First-principles data

- Ge3SiTe5 (R-3m): r2SCAN+rVV10 volume per atom 28.9 Å3/atom
- trigonal C2Mn2Nb (P-3): r2SCAN+rVV10 volume per atom 10.9 Å3/atom
- monoclinic AgCuO2Pd (C2/m): r2SCAN volume per atom 12.8 Å3/atom
- trigonal AlBaSn3 (P-3): r2SCAN volume per atom 32.9 Å3/atom
- FeAl2Si (P21/c), no spin: r2SCAN volume per atom 13.5 Å3/atom
- trigonal Ru3Sr5 (P321): r2SCAN volume per atom 44.5 Å3/atom
- CaAlGe3 (P4/nmm): r2SCAN volume per atom 21.4 Å3/atom
- monoclinic K4Te3Zn (P21/m), NSP calculation: r2SCAN volume per atom 40.8 Å3/atom
- Bi2ZrO5 (P-4): r2SCAN+rVV10 volume per atom 15.0 Å3/atom
- Cu3Sn2O5 (P1): r2SCAN+rVV10 volume per atom 13.4 Å3/atom
- BaGa2GeTe5 (P-1): r2SCAN+rVV10 volume per atom 34.5 Å3/atom
- orthorhombic CoFLi2O4P (Pnma): r2SCAN+U volume per atom 10.0 Å3/atom; vs measured: volume = 10.08 Å³/atom (293 K, diffraction)
- trigonal AuMnNbS4 (P3m1): r2SCAN+rVV10 volume per atom 18.4 Å3/atom
- CaPd2O2(SeO4) (P-1): r2SCAN volume per atom 13.5 Å3/atom
- triclinic Cd5KTi (P-1): r2SCAN volume per atom 25.1 Å3/atom
- CuWNO6 (P-1): r2SCAN+rVV10 volume per atom 16.0 Å3/atom
- tetragonal AsOYZn (P4/nmm): r2SCAN+rVV10 volume per atom 17.0 Å3/atom
- LaF3 (P-3m1): r2SCAN volume per atom 17.9 Å3/atom; vs measured: LaF3 (P-3c1): volume = 13.69 Å³/atom (diffraction)
- orthorhombic AgP3Ru2 (Pnma): r2SCAN+rVV10 volume per atom 14.7 Å3/atom
- tetragonal CoPdScSn (P4/nmm): PBEsol volume per atom 15.7 Å3/atom
- ZnScO2 (P3m1): r2SCAN volume per atom 12.5 Å3/atom
- cubic Bi4Hf3Ni3 (I-43d): r2SCAN volume per atom 19.9 Å3/atom
- trigonal Li2S2Zn (P3m1), NSP calculation: r2SCAN volume per atom 16.5 Å3/atom
- orthorhombic DyFe10Mo2 (Immm): r2SCAN volume per atom 13.6 Å3/atom
- orthorhombic O4Sc2Y (Pmc21), NSP calculation: r2SCAN volume per atom 11.6 Å3/atom
- trigonal Au3P2Y (P-3m1): r2SCAN+rVV10 volume per atom 19.5 Å3/atom
- monoclinic Ca3La2N4 (C2/m): r2SCAN volume per atom 19.1 Å3/atom
- tetragonal AsAu2K (I-42d): r2SCAN+rVV10 volume per atom 30.9 Å3/atom
- tetragonal O6Sn2Zr (P42/mnm): r2SCAN+rVV10 volume per atom 12.3 Å3/atom
- tetragonal Al2Mn (I4/mmm), NSP calculation: r2SCAN volume per atom 12.9 Å3/atom
- rhombohedral Sn2Sr (R-3m): r2SCAN+rVV10 volume per atom 33.1 Å3/atom
- triclinic Se3Si2 (P-1): r2SCAN+rVV10 volume per atom 26.7 Å3/atom